Calculated properties

Ti2Ba3S6 (I4/mmm) | PBEsol+DMFT | largest long-lived d-shell local moment in the paramagnetic state: 0.498 Bohr magnetons | maximum short-time (τ = 0) d-shell moment: 1.561 Bohr magnetons | quasiparticle mass enhancement: 1.464
AlRhW (P3112) | HSE06 | near-Fermi-level density of states (DOS, window half-width ≈ 0.2 eV): 0.420 states/eV per atom
IrRhSrGe2 (I-4m2) | r²SCAN | cell volume per atom: 19 Å^3/atom
Sn2TiS3Se3 (R3) | HISS | calculated minimum direct band gap: 1.536 eV
GaCo2Sc3 (P4/mmm), -3.6% axial strain in the [001] direction | PBEsol (remark: without LO-TO splitting) | ω_max(Γ): 313 cm^-1
AlNaGeO4 (I-4) | PBEsol | K_0: 50 GPa
SrGeP2O8 (C2/m) | HSE06+BSE | electron–hole binding energy of the lowest direct excitonic state: 1.215 eV | 589 nm refractive index with excitonic contributions included: 1.744
WNb2Ta3 (Cmmm) | r²SCAN | cell volume per atom: 18 Å^3/atom
Ga2AlInS6 (Cm) | LDA (remark: doubtful) | hole effective mass m_h* harmonically averaged over directions: 1.171 m_e
BiCd2SbO6 (R-3) | r²SCAN | lowest zone-centre optic mode frequency (negative when imaginary): 54.23 cm^-1 | mean clamped-ion dielectric constant: 4.949 | isotropically averaged refractive index n(λ → ∞): 2.225 | n_e − n_o: 0.033
K2Te (Fm-3m), +1.5% axial strain in the [001] direction | HSE06 | calculated electronic band gap: 2.9 eV
alpha-NiS (P63/mmc) | BLYP (remark: without LO-TO splitting) | ω_max(Γ): 267 cm^-1 [experiment: NiS (R3m): highest zone-centre phonon = 370 cm⁻¹ (Raman)]
Re2CoGa (F-43m) | r²SCAN | heat of formation: 0.1 eV per atom
Rh3InSr2O8 (R3m) | PBE0-1/3 | G_VRH: 26.79 GPa | modulus of elasticity (Hill average): 75.44 GPa | elastic modulus C11: 246.9 GPa | elastic modulus C12: 115.3 GPa | elastic modulus C13: 79.52 GPa | elastic modulus C33: 202.3 GPa
Cu3IrMg4 (P4/mmm) | r²SCAN | electrical resistivity at 300 K: 9 μΩ-cm
Rh2CaO6 (P-31m) | PBEsol | elastic modulus C13: 66.74 GPa | elastic modulus C33: 87.41 GPa | elastic modulus C44: 43.47 GPa | highest spin moment of any atom: 0.447 Bohr magnetons | ν_H: 0.316 | longitudinal acoustic velocity (polycrystalline average): 5.550 km s⁻¹
MoGeSi (P4/mmm) | PET-OMat-S (machine-learned potential) | heat of formation: -0.3 eV per atom
Al2B4As3Sb3 (P3m1) | HSE06 | effective mass of electrons: 0.19 m_e
TaMoS3Te (P3m1), -1% biaxial strain in the (0001) plane | r²SCAN+D3(BJ) | a-axis lattice constant: 3.287 angstrom | cell length c: 12.84 angstrom | density: 6.922 g/cm³ | nearest-neighbor distance averaged over all atoms: 2.488 angstrom | minimum first-shell distance around S: 2.428 angstrom | distance from S to its farthest first-shell neighbor: 2.430 angstrom
CoTi2 (I4/mcm), at the lattice parameters of Zr2Co | r²SCAN | near-Fermi-level density of states (DOS, window half-width ≈ 0.2 eV): 1.236 states/eV per atom
V2CaBa2O8 (R-3m), at the lattice parameters of Ba2SrV2O8 | HSE06 | calculated electronic band gap: 5.5 eV
NbZr6 (R-3) | r²SCAN (remark: without LO-TO splitting) | ω_max(Γ): 166 cm^-1
VLiN2 (I-42d) | vdW-DF-cx | lowest zone-centre optic mode frequency (negative when imaginary): 256.8 cm^-1
NbAlSrBaO6 (F-43m) | PBEsol | G_VRH: 108.4 GPa | modulus of elasticity (Hill average): 270.0 GPa | highest phonon frequency at q = 0 for the cell used in the calculation: 794.2 cm^-1 | ν_H: 0.246 | longitudinal acoustic velocity (polycrystalline average): 7.309 km s⁻¹ | transverse sound velocity v_t of the polycrystalline aggregate: 4.245 km s⁻¹